Calculated properties

1. zincblende CdTe (F-43m, #216), uniaxial [111] strain of -1%: GGA-PBEsol CBM effective mass 0.06 m_e; vs lab value: unstrained CdTe (cubic, F-43m): electron mass = 0.096 m_e
2. alpha-B (R-3m, #166), -1.6% equibiaxial strain in (10-10): PET-OMAD-S (machine-learned potential) mean κ_lat (T = 300 K) 124.0 W/(m K), basal-plane (⊥ c) lattice thermal conductivity at T = 300 K 104.5 W/(m K), c-axis lattice thermal conductivity at 300 K 163.0 W/(m K), isotropic average of the lattice thermal conductivity tensor at 300 K in the absence of isotopic disorder 149.3 W/(m K); vs lab value: unstrained B (phase not stated): thermal conductivity = 27.7 W/(m K) (300 K), thermal conductivity = 28.6 W/(m K) (polycrystal, 293 K); unstrained B (rhombohedral, R-3m): thermal conductivity = 27 W/(m K) (298 K)
3. zincblende ZnTe: GGA-PBE theoretical Eg^dir 1.390 eV; vs lab value: band gap = 2.39 eV (2 K)
4. CoOsAl2 (P4/mmm, #123): GGA-PBEsol DOS near EF (about ±0.4 eV) 0.697 states/eV per atom, isotropic shear modulus μ (Hill approximation) 120.9 GPa, modulus of elasticity (Hill average) 306.9 GPa, largest normal-mode wavenumber at the simulation cell's Brillouin-zone center 425.2 cm-1, E_mix (ref. OsAl and CoAl, both Pm-3m) 19.10 meV per atom, ν (Hill average) 0.269
5. CsCl-type MgAu, uniaxial [001] strain of -0.8%: EAM (force field) (remark: without LO-TO splitting) highest-frequency Γ mode without LO–TO splitting 256 cm-1
6. cristobalite-type BPO4 (I-4, #82): BLYP V/N 11.0 A^3/atom; vs lab value: volume = 10.38 Å³/atom (diffraction)
7. Ruddlesden-Popper Sr2TiO4 (I4/mmm, #139), -2% equibiaxial strain in (001): GGA-PBEsol V/N 13.1 A^3/atom; vs lab value: unstrained Sr2TiO4 (I4/mmm): volume = 13.58 Å³/atom (diffraction)
8. C (Fd-3m), at 4 GPa: PET-OMAD-S (machine-learned potential) V/N 5.6 A^3/atom; vs lab value: C (Fd-3m) at ambient pressure: volume = 5.67 Å³/atom (293 K, diffraction)
9. rocksalt ScP: PET-OMat-S (machine-learned potential) longitudinal sound velocity vl (polycrystalline) 7.133 km/s, aggregate shear-wave velocity VS 4.211 km/s, θD from the mean sound velocity 522.1 K
10. NbSiC2 (P-4m2, #115): optB88-vdW DOS near EF (about ±0.2 eV) 0.312 states/eV per atom
11. ordered Cd0.5Hg0.5Se (P-4m2, #115): PET-OMAD-S (machine-learned potential) bulk elastic modulus 51 GPa
12. ZrGeC2 (R3m, #160): GGA-PBEsol (remark: without LO-TO splitting) highest-frequency Γ mode without LO–TO splitting 691 cm-1